ScAg2InO4 (space group P-3m1) by r²SCAN (remark: doubtful) => lattice thermal conductivity across the c axis at 300 K 17.05 W/(m K)
Li2SnF6 (space group P-31m, No. 162) by GGA-PBEsol (remark: doubtful: two programs disagree under PBEsol) => lattice thermal conductivity across the c axis at 300 K 3.197 W/(m K)
InGa4Al2As7 (space group R3m, No. 160) by r²SCAN (remark: doubtful) => lattice thermal conductivity across the c axis at 300 K 26.32 W/(m K), lattice thermal conductivity along the c axis at 300 K 13.69 W/(m K)
rhombohedral perovskite LaAlO3, +2.4% isotropic strain within the (10-10) plane by GGA-PBEsol (remark: doubtful: a label or description may not fit the structure that was computed) => lattice thermal conductivity across the c axis at 300 K 7.556 W/(m K), lattice thermal conductivity along the c axis at 300 K 7.538 W/(m K) [measured: unstrained LaAlO3 (R-3c): thermal conductivity = 11.5 W/(m K) (295 K, dc heated bar), thermal conductivity = 0.32 W/(cm K), or 32 W/(m K) (single crystal, substrate at superconducting YBCO bolometer operating temperature)]
ferroelectric LiTaO3 (space group R3c, No. 161), under 15 GPa pressure by GGA-PBEsol (remark: doubtful) => lattice thermal conductivity across the c axis at 300 K 9.388 W/(m K) [measured: LiTaO3 (trigonal, R3c) at ambient pressure: thermal conductivity = 4.4 W/(m K)]
InGa4Al2Sb7 (space group R3m) by r²SCAN (remark: doubtful) => lattice thermal conductivity across the c axis at 300 K 20.54 W/(m K), lattice thermal conductivity along the c axis at 300 K 12.92 W/(m K)
Bi2O2Se (space group I4/mmm), +1.5% uniaxial strain along [001] by GGA-PBEsol (remark: doubtful) => lattice thermal conductivity across the c axis at 300 K 3.128 W/(m K) [measured: unstrained Bi2O2Se (I4/mmm): thermal conductivity = 1.74 W/(m K) (single crystal, in the basal plane, 300 K, frequency-domain thermoreflectance)]
LiO (space group P-6m2, No. 187), under 4 GPa pressure by r²SCAN => lattice thermal conductivity across the c axis at 300 K 9.260 W/(m K)
TiGeO4 (space group I-4m2, No. 119), -2.4% isotropic strain within the (001) plane by GGA-PBEsol (remark: doubtful) => lattice thermal conductivity across the c axis at 300 K 19.74 W/(m K), mean lattice thermal conductivity at 300 K with a single isotope of each element 16.87 W/(m K)
ordered CdSe0.5S0.5 (space group P3m1, No. 156), (4,4) superlattice by PET-MAD-S 1.6+D3(BJ) (machine-learned potential) => lattice thermal conductivity across the c axis at 300 K 5.082 W/(m K)
wurtzite GaAs, -0.5% isotropic strain within the (11-20) plane by r²SCAN => lattice thermal conductivity across the c axis at 300 K 39.80 W/(m K) [measured: unstrained GaAs (zincblende, F-43m): thermal conductivity = 0.455 W/(cm K), or 45.5 W/(m K) (300 K)]
Ba2SrB2O6 (space group R-3m, No. 166) by r²SCAN (remark: doubtful) => lattice thermal conductivity across the c axis at 300 K 1.512 W/(m K)
Mg4CdZnO6 (space group P-3m1, No. 164) by r²SCAN => lattice thermal conductivity across the c axis at 300 K 11.63 W/(m K)
ordered BeCd2Se0.5Te2.5 (space group P3m1, No. 156) by r²SCAN (remark: doubtful) => lattice thermal conductivity across the c axis at 300 K 3.718 W/(m K)
MgCN2 (space group R-3m, No. 166) by r²SCAN => lattice thermal conductivity across the c axis at 300 K 26.86 W/(m K), lattice thermal conductivity along the c axis at 300 K 30.52 W/(m K)
Ag2GaBSe4 (space group I-4, No. 82) by GGA-PBEsol (remark: doubtful) => lattice thermal conductivity across the c axis at 300 K 0.984 W/(m K)
Ag2AlBSe4 (space group I-4, No. 82) by GGA-PBEsol (remark: doubtful) => lattice thermal conductivity across the c axis at 300 K 0.921 W/(m K)
Ca2CdP2 (space group P3m1, No. 156) by r²SCAN (remark: doubtful: two programs disagree under PBEsol) => lattice thermal conductivity across the c axis at 300 K 2.234 W/(m K)
ScGaCu2O4 (space group P-3m1, No. 164), (1,1) superlattice by r²SCAN => lattice thermal conductivity across the c axis at 300 K 14.54 W/(m K)
In2BP3 (space group I-4m2, No. 119) by GGA-PBEsol (remark: doubtful) => lattice thermal conductivity across the c axis at 300 K 13.11 W/(m K)
Ge3Sn4 (space group R3m, No. 160) by GGA-PBEsol (remark: doubtful; metallic, and in good metals electrons carry most of the heat; the lattice part leaves out scattering by electrons, so may be too high) => lattice thermal conductivity across the c axis at 300 K 8.688 W/(m K), mean lattice thermal conductivity at 300 K with a single isotope of each element 8.031 W/(m K)
anatase (TiO2), +1.6% uniaxial strain parallel to [001] by GGA-PBEsol (remark: doubtful: two programs disagree under PBEsol) => lattice thermal conductivity across the c axis at 300 K 10.56 W/(m K) [measured: TiO2 (I41/amd): thermal conductivity = 13.9 W/(m K) (film, 345 nm, in the basal plane, 295 K, beam-offset time-domain thermoreflectance)]
Sn3Si4Ge7 (space group R3m, No. 160) by GGA-PBEsol (remark: doubtful) => lattice thermal conductivity across the c axis at 300 K 22.28 W/(m K)
GaBN2 (space group P-4m2) by r²SCAN => lattice thermal conductivity across the c axis at 300 K 85.80 W/(m K), mean lattice thermal conductivity at 300 K with a single isotope of each element 87.82 W/(m K)
AgGaGeO4 (space group I-4, No. 82) by GGA-PBEsol (remark: doubtful: two programs disagree under PBEsol) => lattice thermal conductivity across the c axis at 300 K 1.935 W/(m K)
ordered CuGa0.5Al0.5S2 (space group I-42m, No. 121) by r²SCAN (remark: doubtful: two programs disagree under PBEsol) => lattice thermal conductivity across the c axis at 300 K 9.248 W/(m K)
alpha-GeTe (space group R3m, No. 160), under 0.5 GPa pressure by r²SCAN (remark: doubtful) => lattice thermal conductivity across the c axis at 300 K 4.332 W/(m K) [measured: GeTe (R3m) at ambient pressure: thermal conductivity = 1.75 W/(m K) (polycrystal, 295 K, less the electrons' part, laser flash)]
AgBGeO4 (space group I-4, No. 82) by r²SCAN (remark: doubtful: two programs disagree under PBEsol) => lattice thermal conductivity across the c axis at 300 K 4.837 W/(m K)
HfSnO4 (space group P-42_1m, No. 113) by GGA-PBEsol (remark: doubtful: two programs disagree under PBEsol) => lattice thermal conductivity across the c axis at 300 K 15.97 W/(m K), mean lattice thermal conductivity at 300 K with a single isotope of each element 18.09 W/(m K)
Ag2InBSe4 (space group I-4, No. 82) by GGA-PBEsol (remark: doubtful) => lattice thermal conductivity across the c axis at 300 K 0.776 W/(m K)
Ga2Te5 (space group I4/m, No. 87) by r²SCAN (remark: doubtful: two programs disagree under PBEsol) => lattice thermal conductivity across the c axis at 300 K 2.170 W/(m K)